Simulation summary

DFT-r2SCAN gives hexagonal ordered Mo₀.₅W₀.₅N [P6̄, no. 174] a density of states within about 0.4 eV of the Fermi level of 0.775 states/eV per atom. DFT (LDA) gives orthorhombic CrSb₂ [Fdd2, no. 43] a density of states within about 0.4 eV of the Fermi level of 0.353 states/eV per atom and a largest spin moment on one atom of 3.080 μB. As measured, CrSb2 (Pnnm) has an ordered moment of 1.94 μB (for Cr, by neutron diffraction). WC predicts that GaB5P3As3 [P3m1] (+1% uniaxial strain along [0001]) has a density of states within about 0.4 eV of the Fermi level of 0.179 states/eV per atom. DFT-PBE gives trigonal HfVSe₄ [P3̄m1, no. 164] (-2% biaxial strain in the (0001) plane) a density of states within about 0.4 eV of the Fermi level of 0.439 states/eV per atom, a spin polarisation near the Fermi level of 53.01 % and a largest spin moment on one atom of 1.469 μB. PBE+D3(BJ) predicts that trigonal ZrPtS₂Se₂ [P3̄m1, no. 164] (+4.5% shear strain between [1-100] and [11-20]) has a density of states within about 0.4 eV of the Fermi level of 0.157 states/eV per atom, an energy relative to the unstrained cell of 7.305 meV/atom and a shear stress of 2.476 GPa. DFT-PBE gives Sr4RhSbO8 [C2/m] (remark: doubtful) a density of states within about 0.4 eV of the Fermi level of 0.124 states/eV per atom. DFT-PBE gives cubic Ag₆AsPO₈ [P23, no. 195] (at 4 GPa) (remark: doubtful) a density of states within about 0.4 eV of the Fermi level of 0.075 states/eV per atom. DFT-PBEsol gives orthorhombic Co₃PdB₂ [Fmm2, no. 42] (spins ferromagnetic) a density of states within about 0.4 eV of the Fermi level of 1.035 states/eV per atom, a spin polarisation near the Fermi level of -55.46 % and a largest spin moment on one atom of 1.075 μB. DFT-PBEsol predicts that orthorhombic MnIr₃ [Cmcm, no. 63] (+2% biaxial strain in the (001) plane, other dimensions held) has a density of states within about 0.4 eV of the Fermi level of 0.993 states/eV per atom, a largest spin moment on one atom of 2.294 μB, an energy relative to the unstrained cell of 23.66 meV/atom and a mean in-plane stress, positive in tension of 13.40 GPa. DFT-PBE gives orthorhombic Li₂MnNbO₄ [Imma, no. 74] (-0.75% biaxial strain in the (010) plane) a density of states within about 0.4 eV of the Fermi level of 0.202 states/eV per atom, a spin polarisation near the Fermi level of -25.74 %, a largest spin moment on one atom of 3.961 μB, an energy relative to the unstrained cell of 0.741 meV/atom and a mean in-plane stress, positive in tension of -1.483 GPa. r²SCAN+D3(BJ) predicts that orthorhombic NbMo₃S₈ [Pmm2, no. 25] (+3% shear strain between [100] and [001]) has a density of states within about 0.4 eV of the Fermi level of 0.223 states/eV per atom, an energy relative to the unstrained cell of 4.087 meV/atom and a shear stress of 2.413 GPa. DFT-PBE predicts that monoclinic FeV₂NbO₈ [C2/m, no. 12] (remark: not the ground state; doubtful) has a density of states within about 0.4 eV of the Fermi level of 0.607 states/eV per atom and a spin polarisation near the Fermi level of 8.45 %. rev-vdW-DF2 predicts that orthorhombic MnTe [Cmcm, no. 63] has a density of states within about 0.4 eV of the Fermi level of 0.745 states/eV per atom and a largest spin moment on one atom of 3.445 μB. Experimentally, MnTe (P63/mmc) has an ordered moment of 4.35 μB (single crystal, for Mn, single-crystal neutron diffraction at 90 K). DFT-PBE gives HfNbGe2O8 [I-4m2] (remark: doubtful) a density of states within about 0.4 eV of the Fermi level of 0.307 states/eV per atom. DFT-PBE predicts that hexagonal Ni₈In₃Bi [P6̄m2, no. 187] (at 3 GPa) has a density of states within about 0.4 eV of the Fermi level of 0.722 states/eV per atom. PBE+D3(BJ) gives trigonal HfZr₄S₅Se₅ [P3m1, no. 156] (on the lattice of HfTi4S5Se5) a density of states within about 0.4 eV of the Fermi level of 0.190 states/eV per atom. DFT-PBE predicts that trigonal Ta₂NbCo₉ [P3̄m1, no. 164] (+2% biaxial strain in the (10-10) plane, other dimensions held) has a density of states within about 0.4 eV of the Fermi level of 1.161 states/eV per atom and a mean in-plane stress, positive in tension of 10.49 GPa. rev-vdW-DF2 gives trigonal Sn₄C₉Si₃ [P3m1, no. 156] (at 2 GPa) a density of states within about 0.4 eV of the Fermi level of 0.163 states/eV per atom. LAK gives Pb2MnCdO4 [P4/mmm] a density of states within about 0.4 eV of the Fermi level of 0.111 states/eV per atom and a largest spin moment on one atom of 2.897 μB. DFT-PBEsol predicts that WN [P63mc] (+2% uniaxial strain along [0001]) has a density of states within about 0.4 eV of the Fermi level of 0.417 states/eV per atom, an energy relative to the unstrained cell of 7.033 meV/atom and a uniaxial stress, positive in tension of 11.71 GPa. DFT-PBEsol predicts that ZrMoSi4 [P2] has a density of states within about 0.4 eV of the Fermi level of 0.293 states/eV per atom. DFT (LDA) predicts that trigonal TiPt₃Se₄Te₄ [P3m1, no. 156] has a density of states within about 0.4 eV of the Fermi level of 0.359 states/eV per atom. DFT-PBEsol predicts that orthorhombic FeGe₂ [Fmmm, no. 69] (+2% biaxial strain in the (001) plane, other dimensions held) has a density of states within about 0.4 eV of the Fermi level of 0.461 states/eV per atom, a largest spin moment on one atom of 1.383 μB and a mean in-plane stress, positive in tension of 6.440 GPa. Measurements on unstrained FeGe2 (I4/mcm) find an ordered moment of 1 μB (for Fe, 4.2 K, approximate). WC gives orthorhombic MnCoNi₂ [Pmmm, no. 47] (-3.6% uniaxial strain along [100], other dimensions held) a density of states within about 0.4 eV of the Fermi level of 1.251 states/eV per atom and a largest spin moment on one atom of 2.596 μB. DFT-PBE predicts that orthorhombic Ta₂Mo₂GeSi₇ [Imm2, no. 44] has a density of states within about 0.4 eV of the Fermi level of 0.295 states/eV per atom. rev-vdW-DF2 predicts that monoclinic W₂MoReSe₈ [Pm, no. 6] has a density of states within about 0.4 eV of the Fermi level of 0.302 states/eV per atom. DFT (LDA) predicts that tetragonal RhNi₅Al₆ [P4/mmm, no. 123] has a density of states within about 0.4 eV of the Fermi level of 0.389 states/eV per atom. DFT-r2SCAN gives Ge5Si6C5 [Cm] (at 12 GPa) a density of states within about 0.4 eV of the Fermi level of 0.181 states/eV per atom. DFT-PBEsol gives rhombohedral Mn₃Co₃S₈ [R3̄m, no. 166] a density of states within about 0.4 eV of the Fermi level of 0.625 states/eV per atom, a spin polarisation near the Fermi level of 10.32 % and a largest spin moment on one atom of 2.714 μB. DFT-PBE predicts that rhombohedral Li₂Ni₃SbO₈ [R3̄m, no. 166] has a density of states within about 0.4 eV of the Fermi level of 0.387 states/eV per atom, a spin polarisation near the Fermi level of 94.60 % and a largest spin moment on one atom of 0.762 μB. DFT-PBEsol predicts that cubic Mo₄AlSe₈ [F4̄3m, no. 216] (started as F-43m) (remark: doubtful) has a density of states within about 0.4 eV of the Fermi level of 0.379 states/eV per atom and a spin polarisation near the Fermi level of -22.49 %. PW91 gives monoclinic HfZrTi₂Se₈ [P2/m, no. 10] a density of states within about 0.4 eV of the Fermi level of 0.245 states/eV per atom.